First-principles data

formula  symmetry  case  method  remark  result  experimental value
Sc4NiPd2Zn  R-3m  -  PBEsol  without LO-TO splitting  highest zone-center phonon frequency 245 cm-1  -
Cs2Te5  C2/m  -  PBEsol  -  elastic Debye temperature 126.1 K  -
ordered SnHgSe0.5Te1.5  R-3m, rhombohedral  -  HSE06  -  density of states within about 0.2 eV of the Fermi level 0.253 states/eV per atom  -
ZrAu4  I4/m, tetragonal  biaxial ε_∥ = -1%, (001) plane  MACE-MPA-0 (machine-learned potential)  -  volume 18.3 Å³/atom  -
Sc3Ga2Al3P8  Cmm2  +0.8% biaxial strain in the (001) plane  PBEsol  -  mean electron effective mass 0.35 m_e  -
gray As  -  at p = 0.5 GPa  TM  -  density of states within about 0.2 eV of the Fermi level 0.087 states/eV per atom  -
C4N4O4Si  P2_1/c, monoclinic  -  rVV10  -  computed band gap 5.43 eV  -
MoSbF6  R-3, rhombohedral  -  HSE06  doubtful: it relaxed to a cell whose proportions differ from the given one's by over 8%  volume 18.1 Å³/atom  -
chalcopyrite MgGeAs2  -  -  r2SCAN  -  computed band gap 1.19 eV  -
Fe2PtAlC  P4/mmm, tetragonal  -  LDA  doubtful; without LO-TO splitting  highest zone-center phonon frequency 647 cm-1  -
Sc4SnTe3  Pm-3m, cubic  -  r2SCAN  -  formation energy -1.18 eV/atom  -
ordered Cs0.4Na0.2Li0.4Br  P1, triclinic  uniaxial [100] strain of -1.5%  r2SCAN  -  hole mass (harmonic mean over directions) 1.990 m_e  -
C6H12N2PdS4  P-1, triclinic  at p = 6 GPa  r2SCAN+D3(BJ)  -  computed smallest direct gap 2.383 eV  -
rock-salt PbTe  Fm-3m  +3.6% shear strain between [110] and [001]  HISS  -  computed smallest direct gap 1.228 eV; energy relative to the unstrained cell 2.369 meV/atom; shear stress 0.615 GPa  unstrained PbTe (rocksalt, Fm-3m): smallest direct gap = 0.32 eV (300 K)
C10H7F2N3O  P-1, triclinic  -  rVV10  -  volume 9.9 Å³/atom  volume = 10.66 Å³/atom (294 K, diffraction)
SrPtSb  P6_3/mmc, hexagonal  -  OFR2  -  density of states within about 0.2 eV of the Fermi level 0.806 states/eV per atom  -
ScPt2Cd  P4/mmm, tetragonal  -  PBEsol  -  density of states within about 0.2 eV of the Fermi level 0.520 states/eV per atom; mean Fermi velocity 4.622 10⁵ m/s; Poisson's ratio (Hill average) 0.358; longitudinal speed of sound in a polycrystal 4.139 km/s; transverse speed of sound in a polycrystal 1.947 km/s; elastic Debye temperature 255.0 K  -
Bi3RuAl2O9  P-3m1  -  r2SCAN  -  formation energy -1.72 eV/atom  -
W2MoSe6  P-6m2, hexagonal  biaxial ε_∥ = -0.75%, (0001) plane  rev-vdW-DF2  -  mean electron effective mass 0.54 m_e  -
Nb3Co2NiSi3  P3m1, trigonal  -  r2SCAN  -  volume 15.1 Å³/atom  -
AgAuTl2Te8  P-1, triclinic  -  PET-MAD-S 1.6 (machine-learned potential)  -  volume 31.7 Å³/atom  -
MgMnCoPt  P4_2/mmc, tetragonal  -  HSE12  doubtful: it includes the strain energy of another functional's geometry  energy relative to the F-43m order 34.62 meV/atom  -
PbAgTeF  P4/nmm, tetragonal  -  SOGGA  -  bulk modulus 62 GPa  -
BaHgIn  P6_3/mmc, hexagonal  -  r2SCAN  -  volume 33.0 Å³/atom  -